First-principles data

Formula; Space group; Case; Functional; Theoretical smallest direct gap [eV]; experimental value
ZnIn4P4S; R3m, no. 160; -; SCAN+rVV10; 0.882; -
ScSbSeTe2; C2/m; sheet, 1 layer; r²SCAN+D3(BJ); 1.234; -
Mg2NF; I41/amd, no. 141; (001) face, d_slab = 10.0 Å; HSE12s; 3.328; -
ordered Hg0.6Zn0.4Se0.4Te0.6; Cm, no. 8; (010) face, d_slab = 8.7 Å; r2SCAN; 1.254; -
PbHfO3 (lead hafnate); P21/m, no. 11; -; LDA; 2.903; PbHfO3 (perovskite, Pbam): band gap = 3.4 eV (optical measurement)
SrMg2P2; P-3m1, no. 164; (11-20) face, d_slab = 6.4 Å; HSE12s; 1.741; -
hexagonal YH3O3; P63/m; -; HSE12s; 5.915; -
pyrite-type sodium superoxide; -; (110) face, d_slab = 7.7 Å; HSE06; 2.555; -
Ga3NAsSb; Imm2, no. 44; (100) face, d_slab = 5.6 Å; HISS; 0.521; -
ordered Cd0.2Hg0.2Zn0.6Se; Imm2, no. 44; -; HSE03; 1.354; -
ordered Ga0.25Al0.75P0.75As0.25; -; (11-20) film, ca. 10 Å thick, in the ordered crystal's own setting, outermost As sites occupied by N; HISS+SOC; 2.979; -
ordered MgS0.5Te0.5; I-42d, no. 122; (110) face, d_slab = 8.6 Å; HISS; 3.905; -
CaBe2N2; I4/mcm; (100) surface, 5.5 Å film; HSE06; 2.790; -
P4N6O; Pnnm, no. 58; (010) face, d_slab = 3.4 Å; HISS; 2.776; -
WTiO4; P21, no. 4; (001) face, d_slab = 15.2 Å; HSE06; 0.724; -
MgB2F8; C2/m, no. 12; sheet, N = 2 layers; PBEsol+D3(BJ); 8.148; -
LaPSe; Pnma, no. 62; -; HISS+SOC; 0.623; -
RbLiO; Pnma, no. 62; (010) face, d_slab = 8.7 Å; HSE06; 2.436; -
TiSi2C3; P3m1, no. 156; (11-20) face, d_slab = 4.7 Å; HSE06; 0.517; -
ordered NaCl0.8Br0.2; C2/m, no. 12; (110) face, d_slab = 3.8 Å; HISS; 5.890; -
ordered Cd0.4Hg0.6S0.2Te0.8; Cm, no. 8; (010) face, d_slab = 4.5 Å; HSE06; 2.283; -
Cs4ZnAs2; R-3m; (11-20) surface, 12.3 Å film; HISS+SOC; 1.068; -
Si2C (disilicon carbide); I41/amd, no. 141; (110) face, d_slab = 4.6 Å; HSE06; 0.710; -
ordered Cd0.5Zn0.5S0.75Se0.25; R3m, no. 160; -; r2SCAN; 1.624; -
LaPtI; P-3m1, no. 164; sheet, 1 ML; LDA+SOC; 1.168; -
KHI2; I4/mcm, no. 140; -; HSE06; 4.699; -
TiSnS3Se; Pm, no. 6; sheet, N = 2 layers; HSE06+D3; 1.158; -
BaHfSe3; Cmcm, no. 63; (001) face, d_slab = 7.8 Å; HISS; 2.302; -
K2NaNbSe4; -; (100) film, ca. 12 Å thick, in the ordered crystal's own setting, outermost Se sites occupied by S; LDA; 1.690; -
RbNbAsO5Cl; P4/nmm, no. 129; (100) face, d_slab = 6.7 Å; HSE06; 5.178; -
InGaS2Se; Cmc21, no. 36; sheet, N = 2 layers; r²SCAN+D3(BJ)-ATM; 2.288; -
Ba2SeTe; P4/mmm; (110) surface, 16.9 Å film; HSE06; 2.519; -